[vdW-DF2] tetragonal ordered SnS0.5Se0.5 (I41/amd, No. 141), at 2 GPa: V/N = 28 A^3/atom
[BLYP] ferroelectric LiNbO3, +2% equibiaxial strain in (0001): V/N = 12 A^3/atom [lab value: unstrained LiNbO3 (R3c): volume 10.61 Å³/atom (293 K, diffraction)]
[PET-OMAD-S (machine-learned potential)] tetragonal Al2BaTe4 (P4/nbm, No. 125): V/N = 34 A^3/atom [lab value: volume 34.77 Å³/atom (diffraction)]
[LDA+U] monoclinic Al2S3SeZn (Cm, No. 8): V/N = 20 A^3/atom
[PET-OMat-S (machine-learned potential)] rhombohedral In3S2 (R-3m, No. 166): V/N = 26 A^3/atom
[BLYP] ilmenite-type GeMgO3 (R-3, No. 148): V/N = 11 A^3/atom [lab value: volume 9.67 Å³/atom (diffraction)]
[r2SCAN] orthorhombic MoSi2Ti3 (Fmm2, No. 42), +2% [010] uniaxial strain: V/N = 15 A^3/atom
[PBEsol] tetragonal AgAlSc4Se8 (P-42m, No. 111): V/N = 27 A^3/atom
[HSE06] Sc3AlN4 (Pm-3m), at 6 GPa: V/N = 10 A^3/atom
[PBEsol] orthorhombic GeRu (Pnma, No. 62): V/N = 14 A^3/atom
[rigid-ion Morse (force field)] tetragonal MgO3Zn2 (I4/mmm, No. 139): V/N = 9 A^3/atom
[r2SCAN] InGa3PSb3 (P3m1), -3% uniaxial strain along [1-100]: V/N = 28 A^3/atom
[HSE06] BaSr3Cu4Sb4 (C2/m): V/N = 27 A^3/atom
[r²SCAN+rVV10] monoclinic F6NS2Sb (C2/m, No. 12), at 2 GPa: V/N = 15 A^3/atom
[PBEsol] monoclinic PbSi5Sn2 (Cm, No. 8): V/N = 25 A^3/atom
[PBEsol] chalcopyrite AgInTe2, at 0.5 GPa: V/N = 33 A^3/atom [lab value: AgInTe2 (I-42d) at ambient pressure: volume 33.02 Å³/atom (diffraction)]
[r2SCAN] BaZrF6 (Cmme), +3% biaxial strain in the (001) plane: V/N = 15 A^3/atom [lab value: unstrained BaZrF6 (Cmme): volume 15.02 Å³/atom (293 K, diffraction)]
[PBEsol] cubic AlCoMnTa (F-43m, No. 216), at 3 GPa: V/N = 13 A^3/atom
[Tersoff (force field)] zinc-blende Si0.5Ge0.5 (F-43m, No. 216), +3.6% [001] uniaxial strain: V/N = 22 A^3/atom
[BEEF-vdW] tetragonal Ag2CaSe4 (I41/a, No. 88) (remark: doubtful: it relaxed to a cell whose proportions differ from the given one's by over 8%): V/N = 27 A^3/atom
[HSE06] orthorhombic Ru3Sc2Si3Ti (Amm2, No. 38): V/N = 15 A^3/atom
[PBEsol] YSc3Ag6 (Amm2): V/N = 19 A^3/atom
[r²SCAN-L] tetragonal CaGe2Ir2 (I4/mmm, No. 139): V/N = 19 A^3/atom
[SOGGA] tetragonal LuNi2Si2 (I4/mmm, No. 139), +1% [100] uniaxial strain: V/N = 14 A^3/atom
[rVV10] monoclinic Bi3Cl4ScSe4 (Cm, No. 8): V/N = 29 A^3/atom
[PBEsol] TaPt2 (Cmcm), -1.5% uniaxial strain along [100]: V/N = 16 A^3/atom [lab value: unstrained TaPt2 (Cmcm): volume 15.90 Å³/atom (diffraction)]
[HSE03] orthorhombic NbPd2 (Immm, No. 71): V/N = 15 A^3/atom
[r2SCAN] orthorhombic Al2Co6Hf3In (Immm, No. 71): V/N = 14 A^3/atom
[HISS] tetragonal O4SbTa (I41/a, No. 88): V/N = 12 A^3/atom [lab value: O4SbTa (Pnna): volume 13.37 Å³/atom (diffraction)]
[r2SCAN] trigonal ordered Hg0.25Zn0.75Se0.5Te0.5 (P3m1, No. 156): V/N = 27 A^3/atom
[PET-OMat-S (machine-learned potential)] cubic Cu3O4P (P-43m, No. 215): V/N = 12 A^3/atom
[SevenNet-l3i5+D3(BJ) (machine-learned potential)] GaAsSiSe (P3m1): V/N = 23 A^3/atom